DFT results

crystal  space group  case  theory  remark  result  experimental value
Ba₂TiSnO₆  Fm-3m, No. 225  temperature: 600, bands: hse06, carriers: electrons, doping: 21  perturbation theory (r2SCAN)  -  ε_∞ used in AMSET 4.9  -
Ta₅Mo₂Re  P4/mmm, No. 123  -  PBE  -  average volume per atom 17.1 Å3/atom  -
MoSi₂O₇  C2, No. 5  -  r2SCAN  without LO-TO splitting  highest Γ-point phonon frequency 1139 cm-1  -
Na₂Cu₂MgTe₃  P6₃mc, No. 186  -  r2SCAN  -  calculated band gap E_g 1.14 eV  -
Ba₂HgAs₂  Cmc2₁, No. 36  -  r2SCAN+rVV10  -  magnetic moment per atom 0.00 μB/atom  -
SrLaON  P4/mmm, No. 123  -  HSE06  -  magnetic moment per atom 0.00 μB/atom  -
Th₃N₄  R-3m, No. 166  -  r2SCAN  -  average volume per atom 17.0 Å3/atom  volume 16.94 Å³/atom (diffraction)
NaLi₃S₂  P4/nmm, No. 129  -  r2SCAN+rVV10  -  formation energy from the elements -1.46 eV per atom  -
Sc2(SCN)4S  C2/m  -  LDA  -  average volume per atom 18.5 Å3/atom  -
CaAgSb  Pnma, No. 62  -  r2SCAN  -  static k value 20.3  -
Cs₂NaSbS₄  C2, No. 5  -  r2SCAN+rVV10  -  average volume per atom 34.0 Å3/atom  -
ThBiSb  P4/nmm  -  r2SCAN  -  logarithmic moment ω_log of the Eliashberg spectral function at the r2SCAN level 9.8 meV; λ_ep⟨(ħω)²⟩ with the r²SCAN functional 34 meV²  -